Calculated properties

Crystal	Symmetry	Case	measured	Method	Remark	Result
SrBiS2F	P4/nmm	-	volume = 22.98 Å³/atom (300 K, diffraction)	PET-MAD-S 1.6+D3(BJ) (machine-learned potential)	-	volume 22.6 Å³/atom
Ba2ZrPbO6	P4/mmm	+1% biaxial strain in the (110) plane	-	HSE06@PBE	doubtful: the step to a band edge, which was taken from another method's bands, may not hold here	calculated band gap 2.57 eV
RbBiSe2	R-3m	-	-	DFT (PBEsol)	doubtful	hole mass (harmonic mean over directions) 0.812 m_e
La2MgSnO6	P4/mmm	-	-	MACE-MPA-0 (machine-learned potential)	-	formation energy -2.81 eV/atom
Ba2LaTaS6	Fm-3m	at 4 GPa	-	MACE-MPA-0 (machine-learned potential)	-	shear modulus (Hill average) 22.22 GPa; Young's modulus (Hill average) 60.99 GPa; elastic constant C11 158.8 GPa; elastic constant C12 40.28 GPa; elastic constant C44 9.87 GPa
AuIn2	Fm-3m	-	-	DFT (PBEsol)	-	bulk modulus 71 GPa
Zn3Mn	Pm-3m	-	Zn3Mn (α): ordered moment = 2.5 μB (for Mn, neutron diffraction)	DFT (PBEsol)	not the ground state	elastic constant C12 76.95 GPa; elastic constant C44 82.58 GPa; largest spin moment on one atom 2.551 μB; Poisson's ratio (Hill average) 0.253; longitudinal speed of sound in a polycrystal 4.780 km/s; transverse speed of sound in a polycrystal 2.750 km/s
CoZn3V8O16	P1	-	-	DFT (r2SCAN)	-	largest spin moment on one atom 2.560 μB